First-principles data

According to PET-OMAD-S+D3(BJ) (machine-learned potential), Sn3SiS4Se4 [#164] has an elastic constant C44 of 16.55 GPa and a Poisson's ratio (Hill average) of 0.267.

According to PET-OMat-S (machine-learned potential), In2Ga2SbAs3 [#160] has an elastic constant C44 of 20.85 GPa, a Poisson's ratio (Hill average) of 0.282, a Vickers hardness (empirical estimate) of 3.593 GPa, a longitudinal speed of sound in a polycrystal of 3.866 km/s, a transverse speed of sound in a polycrystal of 2.130 km/s and an elastic Debye temperature of 231.9 K.

At the PET-OMAD-S (machine-learned potential) level, TaMoN [R3m] shows an elastic constant C44 of 98.67 GPa, a Poisson's ratio (Hill average) of 0.345, a longitudinal speed of sound in a polycrystal of 5.729 km/s, a transverse speed of sound in a polycrystal of 2.789 km/s and an elastic Debye temperature of 403.2 K.

At the PET-OMat-S (machine-learned potential) level, Zn3In2 [R-3m] shows an elastic constant C44 of 12.42 GPa, a Poisson's ratio (Hill average) of 0.356, a longitudinal speed of sound in a polycrystal of 2.970 km/s, a transverse speed of sound in a polycrystal of 1.405 km/s and an elastic Debye temperature of 169.4 K.

At the PET-MAD-S 1.6 (machine-learned potential) level, Zn5S2Se2Te [#119] shows an elastic constant C44 of 41.39 GPa, a Poisson's ratio (Hill average) of 0.290, a longitudinal speed of sound in a polycrystal of 4.558 km/s, a transverse speed of sound in a polycrystal of 2.479 km/s and an elastic Debye temperature of 291.8 K.

According to MACE-MPA-0 (machine-learned potential), InBNAs [#156] has an elastic constant C44 of 16.08 GPa, a Poisson's ratio (Hill average) of 0.341, a longitudinal speed of sound in a polycrystal of 4.352 km/s, a transverse speed of sound in a polycrystal of 2.137 km/s and an elastic Debye temperature of 286.0 K.

According to PET-OMat-S (machine-learned potential), CoCu2Al [R3m] has an elastic constant C44 of 52.24 GPa, a Poisson's ratio (Hill average) of 0.334, a longitudinal speed of sound in a polycrystal of 5.298 km/s, a transverse speed of sound in a polycrystal of 2.646 km/s and an elastic Debye temperature of 383.3 K.

According to PET-MAD-S 1.6 (machine-learned potential), ordered Cd0.5Zn0.5S [#115] (same cell size and shape as CdZnSe2) has an elastic constant C44 of 30.88 GPa, a Poisson's ratio (Hill average) of 0.212, a longitudinal speed of sound in a polycrystal of 4.080 km/s, a transverse speed of sound in a polycrystal of 2.466 km/s and an elastic Debye temperature of 275.2 K.

Measurements on Au (Fm-3m) find a C44 of 42 GPa (cubic, single crystal, 296.5 K), a Poisson's ratio of 0.42, a longitudinal speed of sound of 3.24 km/s (approximate), a transverse speed of sound of 1200 m/s (293 K, hard drawn) and a Debye temperature of 170 K (3-layer polytype, calorimetric, Debye curve fitted where Cm = half of 3R). According to DFT-r2SCAN, Au [Fm-3m] has an elastic constant C44 of 26.59 GPa, a Poisson's ratio (Hill average) of 0.442, a longitudinal speed of sound in a polycrystal of 3.115 km/s, a transverse speed of sound in a polycrystal of 1.004 km/s and an elastic Debye temperature of 130.9 K.

According to DFT-PBE, In2NP [#115] has an elastic constant C44 of 46.15 GPa, a Poisson's ratio (Hill average) of 0.312, a Vickers hardness (empirical estimate) of 5.351 GPa, a longitudinal speed of sound in a polycrystal of 4.855 km/s, a transverse speed of sound in a polycrystal of 2.539 km/s and an elastic Debye temperature of 307.8 K.

According to SevenNet-l3i5 (machine-learned potential), AuAg2PdIn [#160] has an elastic constant C44 of 26.76 GPa, a Poisson's ratio (Hill average) of 0.412, a longitudinal speed of sound in a polycrystal of 3.222 km/s, a transverse speed of sound in a polycrystal of 1.246 km/s and an elastic Debye temperature of 158.9 K.

According to PET-OMat-S (machine-learned potential), Zr2Co2AsSb [#160] has an elastic constant C44 of 85.72 GPa.

At the SevenNet-0 (machine-learned potential) level, IrCoNiSi6 [#156] shows an elastic constant C44 of 9.79 GPa.

At the SevenNet-0 (machine-learned potential) level, TiWC2 [P4/mmm] shows an elastic constant C44 of 70.13 GPa, a Poisson's ratio (Hill average) of 0.376, a longitudinal speed of sound in a polycrystal of 6.729 km/s, a transverse speed of sound in a polycrystal of 3.001 km/s and an elastic Debye temperature of 463.1 K.

According to DFT (LDA), NbS2 [P-3m1] (on the lattice of PtS2) has an elastic constant C44 of 106.4 GPa.

As measured, Li (Im-3m) has a C44 of 8.8 GPa (298 K, EBSD-coupled nanoindentation). According to DFT-PBEsol, lithium [#229] has an elastic constant C44 of 11.02 GPa.

At the DFT (LDA) level, KCdBi [P4/nmm] shows an elastic constant C44 of 8.30 GPa, a Poisson's ratio (Hill average) of 0.307, a longitudinal speed of sound in a polycrystal of 2.648 km/s, a transverse speed of sound in a polycrystal of 1.398 km/s and an elastic Debye temperature of 148.1 K.

Experiment gives In (I4/mmm) a C44 of 6.55 GPa (single crystal, 293 K), a Poisson's ratio of 0.45 (polycrystal, ultrasonic pulse-echo), a longitudinal speed of sound of 2460 m/s (tetragonal, 293 K), a transverse speed of sound of 0.74 km/s (293 K) and a Debye temperature of 109 K (0 K, calorimetric). According to MACE-MPA-0 (machine-learned potential), bct indium (remark: doubtful) has an elastic constant C44 of 5.63 GPa, a Poisson's ratio (Hill average) of 0.447, a longitudinal speed of sound in a polycrystal of 2.186 km/s, a transverse speed of sound in a polycrystal of 0.676 km/s and an elastic Debye temperature of 76.25 K.

According to DFT-PBE, Hg3STe2 [#119] (remark: doubtful) has an elastic constant C44 of 16.63 GPa, a Poisson's ratio (Hill average) of 0.357, a longitudinal speed of sound in a polycrystal of 2.714 km/s, a transverse speed of sound in a polycrystal of 1.279 km/s and an elastic Debye temperature of 133.1 K.

At the MACE-MPA-0 (machine-learned potential) level, Ga8P3NAs4 [#160] shows an elastic constant C44 of 32.92 GPa, a Poisson's ratio (Hill average) of 0.286, a Vickers hardness (empirical estimate) of 5.539 GPa, a longitudinal speed of sound in a polycrystal of 5.066 km/s, a transverse speed of sound in a polycrystal of 2.772 km/s and an elastic Debye temperature of 333.7 K.

At the PET-OMat-S (machine-learned potential) level, WMoN2 [P-3m1] shows an elastic constant C44 of 280.4 GPa, a Poisson's ratio (Hill average) of 0.240, a longitudinal speed of sound in a polycrystal of 7.156 km/s, a transverse speed of sound in a polycrystal of 4.185 km/s and an elastic Debye temperature of 638.7 K.

At the PET-OMat-S (machine-learned potential) level, Mg2LaCo9 [#166] shows an elastic constant C44 of 42.87 GPa, a Poisson's ratio (Hill average) of 0.340, a longitudinal speed of sound in a polycrystal of 4.780 km/s, a transverse speed of sound in a polycrystal of 2.354 km/s and an elastic Debye temperature of 327.4 K.

At the MACE-MPA-0 (machine-learned potential) level, Cd2Zn3S3Se2 [#160] shows an elastic constant C44 of 16.69 GPa.

According to PET-OMAD-S (machine-learned potential), aluminum diboride [#191] has an elastic constant C44 of 26.81 GPa.

According to MACE-MPA-0+D3(BJ) (machine-learned potential), SiSSe [#156] has an elastic constant C44 of 5.57 GPa and a Poisson's ratio (Hill average) of 0.303.

Measurements on Gd2O3 (C2/m) find a Debye temperature of 362 K (polycrystal, from elastic constants, sonic resonance). Measurements on Gd2O3 (cubic, Ia-3) find a Poisson's ratio of 0.276 (293 K). At the DFT-PBEsol level, gadolinium oxide [#115] shows an elastic constant C44 of 28.14 GPa, a largest spin moment on one atom of 6.754 μB, a Poisson's ratio (Hill average) of 0.320, a longitudinal speed of sound in a polycrystal of 4.782 km/s, a transverse speed of sound in a polycrystal of 2.462 km/s and an elastic Debye temperature of 326.4 K.

At the MACE-MPA-0 (machine-learned potential) level, ScGa3O6 [#164] shows an elastic constant C44 of 97.41 GPa, a Poisson's ratio (Hill average) of 0.310, a longitudinal speed of sound in a polycrystal of 7.202 km/s, a transverse speed of sound in a polycrystal of 3.780 km/s and an elastic Debye temperature of 565.9 K.

According to MACE-MPA-0 (machine-learned potential), Mg4As2Se [#123] has an elastic constant C44 of 25.07 GPa.

Experiment gives InN (P63mc) a nanoindentation hardness of 8.8 GPa (295 K, nanoindentation on the basal faces) and a Debye temperature of 660 K (wurtzite, calorimetric, calorimetry). Experiment gives InN (P63mc) a C44 of 55 GPa (film, grazing-incidence inelastic x-ray scattering). At the GFN1-xTB (tight binding) level, wurtzite indium nitride [#186] shows an elastic constant C44 of 22.92 GPa, a Poisson's ratio (Hill average) of 0.335, a Vickers hardness (empirical estimate) of 4.307 GPa, a longitudinal speed of sound in a polycrystal of 4.323 km/s, a transverse speed of sound in a polycrystal of 2.155 km/s and an elastic Debye temperature of 277.7 K.

According to rigid-ion Morse (force field), ordered Mg0.2Zn0.8O [#119] has an elastic constant C44 of 66.08 GPa.

At the SevenNet-l3i5 (machine-learned potential) level, Cu2AlGaO4 [#164] shows an elastic constant C44 of 32.46 GPa, a Poisson's ratio (Hill average) of 0.327, a longitudinal speed of sound in a polycrystal of 6.707 km/s, a transverse speed of sound in a polycrystal of 3.399 km/s and an elastic Debye temperature of 513.6 K.

According to MACE-MPA-0+D3(BJ) (machine-learned potential), BaSnTi2O6 [I4mm] (remark: doubtful: it relaxed to a cell whose proportions differ from the given one's by over 8%) has an elastic constant C44 of 43.37 GPa, a Poisson's ratio (Hill average) of 0.244, a longitudinal speed of sound in a polycrystal of 4.240 km/s, a transverse speed of sound in a polycrystal of 2.467 km/s and an elastic Debye temperature of 337.9 K.